First-principles data

Q: What does HSE06 give for HfSi2W2Zr (Fmm2)?
A: The calculated band gap is 0.0 eV.

Task: estimate the PBEsol result for PtTi3 (Pm-3m).
Answer: calculated band gap 0.0 eV
Experiment gives PtTi3 (Pm-3n) a band gap of 0 eV (a metal, no gap).

Q: What does DD-PBE0 give for ordered ZnSe0.5S0.5 (P-4m2) (2 + 2 superlattice)?
A: The calculated band gap is 2.8 eV.

Q: What does OFR2 give for Co3PdPt (Imm2)?
A: The calculated band gap is 0.0 eV.

Task: estimate the HSEsol result for ZnCdTi2O6 (R3) (1 + 1 superlattice).
Answer: calculated band gap 4.4 eV

Task: estimate the HSE06 result for As2GaH2InRb2 (P3m1) (2 + 2 superlattice).
Answer: calculated band gap 1.0 eV

Task: estimate the HSE06 result for Al2NiPtZr8 (P422).
Answer: calculated band gap 0.0 eV

Q: What does HSE06 give for hexagonal Cr2N?
A: The calculated band gap is 0.0 eV.
Measurements on it find a band gap of 0 eV (metallic, no gap).